Simulation summary

strontium zinc antimonide SrZn₂Sb₂ [P3̄m1, trigonal], uniaxial strain ε = -1.2% along [11̄00] | rev-vdW-DF2 | DOS within ~0.2 eV of EF: 0.040 states/eV per atom
scandium iridium ruthenium boride ScIrRuB₂ [I4̄m2, tetragonal] | r²SCAN+rVV10 | average volume per atom: 12.1 Å^3/atom
iron rhodium silicide Fe₃RhSi₄ [R3, rhombohedral] | HSE06 hybrid DFT (remark: doubtful) | lowest ω_opt(Γ) (< 0 if imaginary): 176.6 cm⁻¹
Hf₄VS₄Se₆ [P3m1, trigonal] | rev-vdW-DF2 | theoretical density: 6.695 g/cc | mean nearest-neighbour distance: 2.581 Å | cell length a: 3.621 Å | unit cell dimension c: 29.86 Å | mean bond length between the Hf site and its 6 nearest neighbours: 2.625 Å
rubidium magnesium gold telluride RbMgAuTe₂ [I4̄m2, tetragonal] | HSE06 hybrid DFT | calculated E_gap: 1.62 eV
Sc5In4Ge [P4/mmm], -3% biaxial strain in the (110) plane | r2SCAN meta-GGA | DOS within ~0.2 eV of EF: 0.923 states/eV per atom | strain energy: 19.32 meV atom⁻¹ | average of the two in-plane principal stresses (tension taken as positive): -5.033 GPa
Ga₅N₂P₂As [Imm2, orthorhombic] | r2SCAN meta-GGA | average volume per atom: 16.7 Å^3/atom
tungsten oxide WO₃ [Pbcn, orthorhombic], uniaxial strain ε = +2.4% along [001] | PET-OMat-S (machine-learned potential) (remark: doubtful) | average volume per atom: 14.5 Å^3/atom; vs lab value: unstrained WO3 (P21/c): volume = 13.22 Å³/atom (diffraction)
lanthanum nickel sulfide La₃Ni₂S₆ [I4/mmm, tetragonal], under biaxial strain of +1.2% in the (001) plane | PBEsol+DMFT | largest long-lived d-shell local moment in the paramagnetic state: 0.538 Bohr magnetons | maximum short-time (τ = 0) d-shell moment: 1.071 Bohr magnetons | quasiparticle mass enhancement: 2.915
cesium copper fluoride CsCuF₃ [P4/mbm, tetragonal] | GGA-PBEsol (remark: doubtful) | average volume per atom: 16.3 Å^3/atom
AlOBr [Pmmn, orthorhombic] | rVV10 | K0: 52 GPa
SnGa₂NiAg₂La₃ [Cm, monoclinic] | r2SCAN meta-GGA | formation energy per atom: -0.52 eV per atom
AlGa₅N₃As₃ [P3m1, trigonal], under biaxial strain of +2.4% in the (0001) plane | PET-MAD-S 1.6 (machine-learned potential) | strain energy: 10.82 meV atom⁻¹ | average of the two in-plane principal stresses (tension taken as positive): 4.207 GPa
iron palladium manganese nitride FePdMn₂N [P4/mmm, tetragonal] | MS-PBEl | DOS within ~0.2 eV of EF: 0.299 states/eV per atom | spin polarization P close to the Fermi level: -34.34 % | largest atomic spin magnetic moment: 3.607 Bohr magnetons
CrCo3 [Pm-3m] | WC | DOS within ~0.2 eV of EF: 1.429 states/eV per atom | average Fermi velocity: 2.082 10⁵ m/s
ordered BeBr₁.₅I₀.₅ [Cm, monoclinic], constrained to the Be₂Cl₃I lattice | revM11 | calculated E_gap: 10.31 eV